First-principles data

PbPd7 [Fm-3m], under 8 GPa / DFT-LDA / theoretical E_g 0.00 eV
Cs2Rh2NiS4 [Fmmm] / r2SCAN meta-GGA / cell volume per atom 25.7 Å³/atom
CaCl6Mn [R-3] / TPSSh / theoretical E_g 2.09 eV
La2Cr3Si [P63/mmc] / DFT (PBEsol) / lowest ω_opt(Γ) (< 0 if imaginary) 69.62 cm^-1
Mn3W4 [R-3m] / r2SCAN+rVV10 / average DOS within approximately ±0.2 eV of the Fermi level 0.981 states/eV per atom / spin polarisation of the electronic states near the Fermi level 2.90 % / largest local magnetic moment (spin contribution) 2.937 μB
Co2NiPdPt2 [P4mm], under biaxial strain of +0.75% in the (001) plane / r2SCAN meta-GGA / average DOS within approximately ±0.2 eV of the Fermi level 0.924 states/eV per atom / spin polarisation of the electronic states near the Fermi level -69.83 % / largest local magnetic moment (spin contribution) 2.221 μB
titanium tritelluride [P4/mmm] / PBEsol+SOC / average DOS within approximately ±0.2 eV of the Fermi level 1.072 states/eV per atom / largest local magnetic moment (spin contribution) 1.498 μB / maximum magnitude of the site-projected orbital moment 0.004 μB
Hf2InSc4Tl [P4/mmm] / HSE06 hybrid DFT / theoretical E_g 0.00 eV
BiNaO6RuSb [R3] / DFT (PBEsol) / average DOS within approximately ±0.2 eV of the Fermi level 0.446 states/eV per atom / spin polarisation of the electronic states near the Fermi level -96.31 % / largest local magnetic moment (spin contribution) 0.788 μB
GaNb15 [Pm-3m] / DFT (PBEsol) / formation energy -0.04 eV per atom
Al2Ge2TeSe [P2/m] / r2SCAN+rVV10 / formation energy -0.45 eV per atom
CO2 [Pbcn], at 1 GPa / HSE06+D3 (remark: doubtful) / directionally averaged hole effective mass (harmonic mean) 2.856 mₑ
CsReF6 [R-3] / PBEsol+SOC / largest local magnetic moment (spin contribution) 1.428 μB / maximum magnitude of the site-projected orbital moment 0.690 μB
Al3Ru2 [I4/mmm], under biaxial strain of -1.5% in the (001) plane / r2SCAN meta-GGA / cell volume per atom 13.3 Å³/atom
CuAu-ordered copper indium disulfide, +1.6% biaxial (001) strain at constant perpendicular cell length / HSE06 hybrid DFT / mean nearest-neighbor separation 2.402 Å / d_min(S–first shell) 2.371 Å / distance from sulfur to the furthest atom in its first coordination sphere 2.498 Å
BaISbSr [R3m] / PBEsol+D3(BJ) / formation energy -1.54 eV per atom
alpha-cristobalite GeO2 [P41212], +2% uniaxial strain along [100] / HSE06 hybrid DFT / cell volume per atom 15.9 Å³/atom; vs experimental value: unstrained GeO2 (P42/mnm): volume = 9.22 Å³/atom (diffraction)
ordered Mo0.5W0.5Pt2 [C2/m], +1.6% biaxial (100) strain at constant perpendicular cell length / vdW-DF-C09 / average DOS within approximately ±0.2 eV of the Fermi level 0.605 states/eV per atom
AlCr2LuO6 [R3] / MACE-MPA-0+D3(BJ) (machine-learned potential) (remark: without LO-TO splitting) / highest-frequency Γ mode without LO–TO splitting 723 cm^-1
MgBe3Se4 [P-43m] / mBEEF / directionally averaged hole effective mass (harmonic mean) 0.480 mₑ
CdMg2Ti [P4/mmm] / PET-MAD-S 1.6 (machine-learned potential) / VRH shear modulus G 29.82 GPa / Hill-averaged Young's modulus 77.23 GPa / single-crystal elastic constant C11 78.67 GPa / single-crystal elastic constant C12 59.47 GPa / single-crystal elastic constant C13 49.53 GPa / single-crystal elastic constant C33 90.38 GPa
N2NbTi [P4/mmm], under biaxial strain of -0.8% in the (001) plane / HSE06 hybrid DFT / theoretical E_g 0.00 eV
ordered GeSe0.5Te0.5 [Cm] / DFT (PBEsol) / shear sound speed (polycrystalline) 2.318 km s⁻¹ / Debye characteristic temperature from elastic data 264.4 K
As4GeSiZn2 [I-42m] / mBEEF (remark: doubtful: it includes the strain energy of another functional's geometry) / formation energy -0.20 eV per atom